Simulation summary

- NbMoGa6 (P4/mmm): DFT (PBEsol) shear modulus μ 67 GPa, Young's modulus (Y) 175 GPa
- sulvanite-type Cu3VTe4 (P-43m), temperature: 300: derived from AMSET without the carriers' screening of phonons (r²SCAN's bands fitted to HSE06's, with spin-orbit coupling), and from the phonons' Boltzmann equation (r²SCAN) dimensionless figure of merit at 600 K, optimised over electron concentration, with the phonon thermal conductivity scaled from 300 K 0.67
- Zr3B4N (R-3m): r2SCAN meta-GGA net magnetization 0.00 μB per atom
- LiScS2 (P63mc), temperature: 300, grain: 20: r²SCAN+rVV10 κ_L,c(300 K) from DFT (r2SCAN) + phonon BTE 5.70 W/(m K)
- Be3SiP2Se2 (114) (P-4m2): r2SCAN meta-GGA ionisation energy 5.97 eV
- K5Cu3O4 (P21): r²SCAN+U density ρ 2.95 g/cm3
- Hf3N4 (001) (Cmcm): r2SCAN meta-GGA ionisation energy 5.57 eV
- RbTiF5 (Imma): r2SCAN meta-GGA density ρ 3.11 g/cm3, E_hull (compound itself excluded from the hull) 29 meV/atom, E_coh 4.97 eV per atom
- Pt4ZnSi3 (Pmn21), (210) surface: DFT (PBEsol) surface energy γ 1.46 J m⁻²
- Tm3Pt4 (R-3): linear response in r²SCAN electron-phonon coupling constant λ (r2SCAN) 0.28
- RaAu (Pm-3m): r2SCAN meta-GGA bulk modulus B 32 GPa
- Ag2SiSeS2 (100) (Cmc21): r²SCAN+rVV10 ionisation energy 5.90 eV
- ordered CdSe0.5S0.5 (110) (P-4m2): r2SCAN meta-GGA surface energy γ 0.53 J m⁻²
- BaSr3Mn4O12 (R-3m): HSE06, on the structure from r²SCAN ion-clamped dielectric constant 7.54
- Hf2V2WO12 (Pbcn): HSE06 hybrid DFT calculated bandgap 4.69 eV
- B1 ScN, temperature: 300, bands: hse06, carriers: holes, doping: 19: perturbation theory (r²SCAN) electronic contribution to the dielectric constant as entered in AMSET 10.2
- Rh2Ir (R-3m), wavelength: 633, thickness: 10: DFT (PBEsol) smallest principal plasma frequency ħω_p 7.45 eV, intermediate-to-maximum principal plasma frequency ratio 1, reflectance R at λ = 633 nm 77 %, negative of the ratio of the real to the imaginary part of the permittivity at 633 nm 0.68, lightness L* 91, a* -2
- La2Cu2In (P4/mbm): isotropic Eliashberg theory in r²SCAN isotropic Eliashberg T_c 2.2 K
- Li2O2 (Pbca): r2SCAN meta-GGA calculated bandgap 3.72 eV; vs experiment: Li2O2 (P63/mmc): optical gap 3.0 eV (powder, 295 K, UV/Vis diffuse reflectance)
- ScTi4N5 (R-3m): r2SCAN meta-GGA calculated bandgap 0.00 eV
- Au3SbS3 (R3c): r²SCAN+rVV10 shear modulus μ 17 GPa, Young's modulus (Y) 45 GPa
- YAg3Se3 (P-1): r²SCAN+rVV10 calculated lowest direct bandgap 1.44 eV
- LiMgIrSn (F-43m): r²SCAN+rVV10 net magnetization 0.00 μB per atom
- BiVO4 (C2): DD-r²SCANH with spin-orbit coupling E_g^dir − E_g (DD-r2SCANH) 0.19 eV
- Zn2Ti5O12 (R-3): r²SCANh calculated lowest direct bandgap 3.99 eV, density ρ 4.83 g/cm3
- BeNb2SiO8 (I-4m2): HSE06 hybrid DFT net magnetization 0.00 μB per atom
- AlSe (P63/mmc): HSE06+D3 net magnetization 0.00 μB per atom
- MoF3 (C2/m): r²SCAN+rVV10 formation enthalpy -2.53 eV per atom
- LuBe2(BO3)2(OH) (C2): r²SCAN+rVV10 mean atomic volume 9.7 Å³/atom
- L-SbOF (100): r2SCAN meta-GGA surface energy γ 0.06 J m⁻²
- Ni3CdZn2Al12 (I4/mcm): r2SCAN meta-GGA formation enthalpy -0.21 eV per atom
- V2CrMnSi (Cm): HSE06 hybrid DFT calculated bandgap 0.00 eV